DFT results

Calculations on Ge$_2$SiN$_4$ (No. 9) with HSE06@PBE yield a theoretical band gap E$_g$ of 4.12 eV.

With rSCAN, we obtain for In$_2$GaAlO$_6$ (No. 187) ((11$\bar{2}$0) biaxial strain, ε = -2%) a theoretical band gap E$_g$ of 2.57 eV.

Calculations on BaTiO$_3$ (No. 38) with GW (G₀W₀@PBE) yield a theoretical band gap E$_g$ of 3.72 eV. In experiments on BaTiO3 (P4mm), the band gap is 3.55 eV (polycrystal, optical band gap).

With HSE06@PBE, we obtain for SnSiO$_4$ (No. 5) a theoretical band gap E$_g$ of 4.93 eV.

With HSE06@PBE, we obtain for Mo$_2$SSe$_3$ (No. 156) ((0001) biaxial strain, ε = +1.5%) a theoretical band gap E$_g$ of 1.06 eV.

With DFT-PBEsol, we obtain for Ga3Al2Sb5 (R3m) a theoretical band gap E$_g$ of 0.33 eV. In the lab, Al0.4Ga0.6Sb (alloy, F-43m) shows a band gap of 1.16 eV (300 K, cast ingot, p-type 8.6e17 to 2.8e18 cm-3, optical).

With HSE03, we obtain for CoNiTi2O6 (R3) (remark: not the ground state) a theoretical band gap E$_g$ of 3.29 eV.

With optB88-vdW, we obtain for cubic SrTiO3 (Pm-3m) a theoretical band gap E$_g$ of 1.83 eV. In experiments on SrTiO3 (Pm-3m), the band gap is 3.25 eV (cubic perovskite).

Calculations on Ga$_2$O$_3$ (No. 148) (+2.4% strain along [0001], no Poisson relaxation) with PBE0@PBE yield a theoretical band gap E$_g$ of 4.95 eV. Experiment gives unstrained Ga2O3 (β, monoclinic) a band gap of 4.8 eV (approximate).

With DFT-PBE, we obtain for HfTi$_2$W$_3$N$_6$ (No. 156) ((0001) biaxial strain, ε = -1%) a theoretical band gap E$_g$ of 0.00 eV.

Calculations on Zn2SnGeN4 (Pc) with PBE+D3(BJ) yield a theoretical band gap E$_g$ of 0.96 eV.

Calculations on ZnGa$_6$SiN$_8$ (No. 6) with hybrid DFT (HSE06) yield a theoretical band gap E$_g$ of 3.08 eV.

Calculations on Al$_2$GaP$_2$As (No. 44) with HSE06@PBE yield a theoretical band gap E$_g$ of 2.10 eV.

Calculations on a two-dimensional crystal of MgH$_2$O$_2$ with DFT-PBEsol yield a theoretical band gap E$_g$ of 3.27 eV.

Calculations on CoCl$_2$ (No. 164) with DFT-PBEsol yield a theoretical band gap E$_g$ of 0.00 eV. When CoCl2 (R-3m) is measured, the optical gap is 3.35 eV (single crystal, charge-transfer absorption edge).

With rSCAN, we obtain for Sc3InB2N6 (C2) a theoretical band gap E$_g$ of 0.92 eV.

Calculations on NbWIr6 (P-6m2) (+2% uniaxial strain along [0001]) with rSCAN yield a theoretical band gap E$_g$ of 0.00 eV.

Calculations on YSc$_2$AlN$_4$ (No. 10) with WC yield a theoretical band gap E$_g$ of 0.20 eV.

Calculations on Ni$_3$CuIn$_2$ (No. 187) with DFT-PBEsol yield a theoretical band gap E$_g$ of 0.00 eV.

Calculations on alpha-GeTe (R3m) (+1% uniaxial strain along [11-20]) with SCAN yield a theoretical band gap E$_g$ of 0.37 eV. Experimentally, unstrained GeTe (distorted rock salt, R3m) has a band gap of 0.6 eV.

Calculations on Sn$_2$MgO$_3$ (No. 129) with rev-vdW-DF2 yield a theoretical band gap E$_g$ of 1.21 eV.

Calculations on CaB$_6$ (No. 221) ((110) biaxial strain, ε = +2.4%) with r²SCAN+rVV10 yield a theoretical band gap E$_g$ of 0.00 eV. Experiment gives unstrained CaB6 (cubic hexaboride, Pm-3m) a band gap of 1.15 eV (single crystal, ARPES combined with RIXS and x-ray absorption).

Calculations on CuGaO2 (P-6m2) with DFT-PBEsol yield a theoretical band gap E$_g$ of 0.00 eV. Experimentally, CuGaO2 (delafossite) has an optical gap of 3.6 eV (direct absorption edge).

Calculations on Ag$_3$Bi$_2$SbTe$_6$ (No. 164) with DFT-PBE yield a theoretical band gap E$_g$ of 0.00 eV.

With DFT-PBEsol, we obtain for Sr$_2$ZrRuO$_6$ (No. 87) (biaxially strained by +3.6% in the (001) plane, cell otherwise fixed) a theoretical band gap E$_g$ of 0.00 eV.

Calculations on Pb$_2$HfSnO$_6$ (No. 83) (biaxially strained by -2.25% in the (001) plane, cell otherwise fixed) with DFT (LDA) yield a theoretical band gap E$_g$ of 2.18 eV.

Calculations on SrTi$_2$HfO$_6$ (No. 155) (under an applied pressure of 1.5 GPa) with DFT-PBE yield a theoretical band gap E$_g$ of 0.00 eV.

Calculations on Cd2HgS3 (P3m1) (+1% biaxial strain in the (0001) plane) with PBEsol0 yield a theoretical band gap E$_g$ of 1.85 eV.

With GLLB-SC, we obtain for a two-dimensional crystal of CdBr$_2$ a theoretical band gap E$_g$ of 5.61 eV.

Calculations on GeBiSbTe4 (R3m) with rev-vdW-DF2 yield a theoretical band gap E$_g$ of 0.00 eV. Measurements on GeBiSbTe4 (trigonal, R-3m) find a band gap of 0.2 eV.

With DFT-PBEsol, we obtain for BaMnPbBi (No. 44) (+3.6% strain along [001], no Poisson relaxation) a theoretical band gap E$_g$ of 0.00 eV.

With HSE06@PBE, we obtain for Pb$_2$SnZrO$_6$ (No. 225) a theoretical band gap E$_g$ of 3.67 eV.